First-principles data

We ran DFT (LDA) on Rb2Zn3(SeO3)4 (P21/c) and found that its calculated smallest direct band-gap energy E$_g$,dir is 4.04 eV.
When Fe$_2$P (P$\bar{6}$2m) is calculated with PBE+U, the spin moment per Fe atom is 2.92 Bohr magnetons. Measurements on it find an ordered moment of 0.92 μB (single crystal, for Fe, 77 K, polarized neutron diffraction at liquid-nitrogen temperature).
We ran GLLB-SC on olivine-type Cd2GeO4 (Pnma) (on the r2SCAN structure) and found that its calculated smallest direct band-gap energy E$_g$,dir is 3.02 eV.
We ran hybrid DFT (HSE06) on TiS$_3$ (P2$_1$/m) and found that its heat of formation is -1.08 eV atom⁻¹.
We ran DFT-PBE on K$_4$Ge(P$_2$S$_6$)$_2$ (C2/c) and found that its unit-cell edge length a is 12.738 Å, its b is 8.148 Å, its cell parameter along the c axis is 23.767 Å and its beta is 101.34 deg.
We ran revTPSS on PbAlO(BO$_3$) (Pnma) and found that its mean atomic volume is 11.6 Å^3/atom. As measured, it has a volume of 11.33 Å³/atom (diffraction).
We ran DFT-PBEsol on B2 ScRh and found that its mean atomic volume is 16.2 Å^3/atom. As measured, it has a volume of 16.45 Å³/atom (diffraction).
We ran DFT-PBEsol on Sc$_5$Ge$_3$ (P6$_3$/mcm) and found that its mean atomic volume is 19.6 Å^3/atom.
When orthorhombic perovskite NdScO$_3$ is calculated with DFT-PBE (remark: 4f levels left out), the calculated smallest direct band-gap energy E$_g$,dir is 4.35 eV. In the lab, NdScO3 (Pnma) shows an optical gap of 5.52 eV (extrapolated as a direct edge, at an unstated temperature, by spectroscopic ellipsometry, on a film).
When MgFe2O4 (Imma) is calculated with rVV10, the heat of formation is -1.89 eV atom⁻¹. Measurements on MgFe2O4 (Fd-3m) find a formation enthalpy of -341.4 kcal/mol (298 K).
We ran BEEF-vdW on Ba$_2$GdInSe$_5$ (Cmc2$_1$) and found that its unit-cell edge length a is 4.356 Å, its b is 19.293 Å and its cell parameter along the c axis is 13.581 Å. In the lab, Ba2GdInSe5 (Cmc21) shows a = 4.269, b = 18.79, c = 13.269 Å (153 K, diffraction, on the paper's own axes).
We ran r2SCAN+D4 on δ-NaAsSe$_2$ and found that its mean atomic volume is 26.1 Å^3/atom. In experiments on NaAsSe2 (Pbca), the volume is 26.13 Å³/atom (diffraction).
When D022 TiAl$_3$ is calculated with BLYP, the mean atomic volume is 16.4 Å^3/atom.
We ran vdW-DF3-opt2 on PrPt (Pnma) and found that its unit-cell edge length a is 7.343 Å, its b is 4.606 Å and its cell parameter along the c axis is 5.726 Å.
We ran DFT (r2SCAN) on SrCu$_2$O$_2$ (I4$_1$/amd) and found that its cohesion energy is 4.57 eV atom⁻¹.
When CeRu2Si2 (I4/mmm, no. 139) is calculated with r2SCANh, the unit-cell edge length a is 4.204 Å and the cell parameter along the c axis is 9.815 Å. Measurements on it find a = 4.197, c = 9.797 Å (body-centred tetragonal ThCr2Si2 type, diffraction).
When α-Fe$_2$O$_3$ is calculated with LAK, the unit-cell edge length a is 5.056 Å and the cell parameter along the c axis is 13.909 Å. In experiments on Fe2O3 (R-3c), a = 5.038, c = 13.78 Å (α (hematite), powder, X-ray diffraction).
When claudetite (As$_2$O$_3$) (P2$_1$/c) is calculated with HSE06+D3, the unit-cell edge length a is 4.506 Å, the b is 12.846 Å, the cell parameter along the c axis is 6.659 Å and the beta is 127.71 deg. As measured, it has a = 4.546, b = 13.001 Å (X-ray diffraction, on the paper's own axes).
We ran optB86b-vdW on rock-salt ZrC (Fm$\bar{3}$m) and found that its unit-cell edge length a is 4.694 Å. When it is measured, a = 4.698 Å (face-centred cubic).
We ran BEEF-vdW on rock-salt VO (Fm-3m) and found that its calculated smallest direct band-gap energy E$_g$,dir is 1.12 eV.
We ran PBE0 on GaBr$_3$ (P2$_1$/c) and found that its calculated smallest direct band-gap energy E$_g$,dir is 5.59 eV.
When B2 ScRu (Pm-3m) is calculated with BEEF-vdW, the unit-cell edge length a is 3.217 Å. Measurements on it find a = 3.203 Å (CsCl type).
We ran BEEF-vdW on Cr$_2$N (P$\bar{3}$1m) (remark: in its own antiferromagnetic order) and found that its net spin moment is 0.00 μB/atom.
When Fe$_2$(SeO$_3$)$_3$ (P6$_3$/m) is calculated with DFT (r2SCAN), the calculated band gap is 1.99 eV.